formula; symmetry; system; method; remark; result; measured
MgZnGe2O6; R3; -; PBEsol; -; volume 9.9 Å³/atom; -
TaIrCoAl; P4mm; -; HSE06; doubtful: it includes the strain energy of another functional's geometry; formation energy -0.55 eV/atom; -
Pb2Ge2STe3; #160; -; r2SCAN; -; lowest optical phonon at the zone centre (negative if imaginary) 26.87 cm⁻¹; -
HfPbS3Te; P3m1; on the lattice of HfSnS3Te; rVV10; -; lowest optical phonon at the zone centre (negative if imaginary) 18.86 cm⁻¹; -
Al4BAs3Bi2; #160; -; PBEsol; -; formation energy 0.11 eV/atom; -
rucklidgeite (Bi2PbTe4); -; -; SCAN+rVV10; -; formation energy -0.21 eV/atom; formation enthalpy -150 kJ/mol
CoMg; #123; -; PET-OMat-S (machine-learned potential); -; lowest optical phonon at the zone centre (negative if imaginary) 259.1 cm⁻¹; -
BiLuLi2Te4; #10; -; rMS-RPBEl; -; theoretical smallest direct gap 1.542 eV; -
Mo2CSi; #194; at the lattice parameters of Ti2CSi; r2SCAN; without LO-TO splitting; highest zone-center phonon frequency 578 cm-1; -
NaFeO6Br; P312; on the lattice of NaFeO6I; HSE06; -; theoretical band gap 2.62 eV; -
CdZn3Se4; #38; -; GLLB-SC; -; theoretical band gap 1.97 eV; CdZn3Se4 (alloy, F-43m): band gap 2.46 eV (film, 15 K, photoluminescence)
NbNa3S2Se2; #42; -; PBEsol; -; volume 23.7 Å³/atom; -
NbTi5; #191; -; r2SCAN; -; "density of states within about 0.4 eV of the Fermi level 1.149 states/eV per atom; highest zone-centre vibration of the computed cell 297.7 cm⁻¹"; -
AgCuZr; #129; -; HSE06; -; density of states within about 0.2 eV of the Fermi level 0.465 states/eV per atom; -
Cd2RbCsAs2; #99; -; PET-MAD-S 1.6 (machine-learned potential); -; formation energy -0.55 eV/atom; -
Na3GaI4; I4/mmm; -; LDA; -; bulk modulus 22 GPa; -